{"formula": "TiBr₂", "sg": "P3̄m1", "xc": "MS2", "V/N [A^3/atom]": 28.7}
{"formula": "SmRh₂", "sg": "Fd3̄m", "xc": "MACE-MPA-0 (a learned potential that was trained on PBE), at its own relaxed structure and not DFT's", "ΔE_f [eV/atom]": -0.70, "experimental value": "formation enthalpy = -196.5 kJ/mol, or -0.6789 eV/atom (direct synthesis calorimetry at 1273 K)"}
{"formula": "BaTiSi3O9", "sg": "P-6c2", "xc": "DFT-PBEsol", "modulus of elasticity in shear (isotropic) [GPa]": 57.8, "Young's modulus (isotropic average) [GPa]": 149, "isotropic transverse contraction ratio": 0.286, "elastic stiffness coefficient c11 [GPa]": 185, "elastic stiffness coefficient c12 [GPa]": 67.0, "elastic stiffness coefficient c13 [GPa]": 81.8}
{"formula": "ZrSi2", "sg": "Cmcm", "xc": "r²SCAN+D4", "modulus of elasticity in shear (isotropic) [GPa]": 103, "Young's modulus (isotropic average) [GPa]": 246, "isotropic transverse contraction ratio": 0.192, "elastic stiffness coefficient c11 [GPa]": 254, "elastic stiffness coefficient c12 [GPa]": 79.1, "elastic stiffness coefficient c13 [GPa]": 89.8, "experimental value": "Young's modulus = 268 GPa (293 K), Poisson's ratio = 0.22"}
{"formula": "WCl4", "sg": "C2/m", "xc": "revPBE", "net magnetization [μB per atom]": 0.00}
{"formula": "orthorhombic perovskite LaGaO₃", "xc": "B3LYP", "a-axis lattice constant [angstrom]": 5.583, "b [angstrom]": 7.871, "length of lattice vector c [angstrom]": 5.557, "experimental value": "a = 5.493 Å (powder XRD, on the paper's own axes)"}
{"formula": "rhombohedral Sb₂Te₃", "xc": "PBE0", "a-axis lattice constant [angstrom]": 4.268, "length of lattice vector c [angstrom]": 32.464, "experimental value": "a = 4.264 Å (rhombohedral layered (R-3m), hexagonal cell)"}
{"formula": "B1 KBr", "xc": "MS2", "modulus of elasticity in shear (isotropic) [GPa]": 8.53, "Young's modulus (isotropic average) [GPa]": 21.7, "isotropic transverse contraction ratio": 0.271, "elastic stiffness coefficient c11 [GPa]": 37.6, "elastic stiffness coefficient c12 [GPa]": 4.9, "elastic stiffness coefficient c13 [GPa]": 4.9, "experimental value": "shear modulus = 7.85 GPa, Young's modulus = 26.9 GPa (cubic, single crystal), Poisson's ratio = 0.282 (isotropic average of measured elastic constants), C11 = 34.21 GPa (single crystal, 300 K), C12 = 5.6 GPa (single crystal, 298 K, adiabatic)"}
{"formula": "LaOBr", "sg": "P4/nmm", "xc": "DFT-HSE06", "a-axis lattice constant [angstrom]": 4.081, "length of lattice vector c [angstrom]": 8.274, "experimental value": "a = 4.147, c = 7.376 Å (PbFCl type, X-ray diffraction)"}
{"formula": "HgCl₂", "sg": "Pnma", "xc": "r²SCANh", "a-axis lattice constant [angstrom]": 12.919, "b [angstrom]": 5.997, "length of lattice vector c [angstrom]": 4.382, "experimental value": "a = 12.776, b = 5.986, c = 4.333 Å (on the paper's own axes)"}
{"formula": "beta-Mo₂N", "xc": "BEEF-vdW", "spin magnetic moment of Mo [Bohr magnetons]": 0.00}
{"formula": "marcasite-type RuP₂", "xc": "r²SCAN+D3", "calculated minimum direct band gap [eV]": 1.14}